Computed values

crystal  space group  system  expt.  method  result
(10-10)-oriented Fe5Si3 surface  P63/mcm  -  -  r2SCAN meta-GGA  γ_surf 2.21 J m-2
Zn2SiO4  I-42d  -  Zn2SiO4 (R-3): volume = 12.46 Å³/atom (diffraction)  the RPA on the volume (on r2SCAN's orbitals)  volume in the random-phase approximation 11.44 A^3/atom
Ti3SbN  Pm-3m  (310) surface  -  r2SCAN meta-GGA  γ_surf 1.43 J m-2
2H-TaSe2  -  -  volume = 21.58 Å³/atom (diffraction)  rev-vdW-DF2  atomic volume 22.2 A^3/atom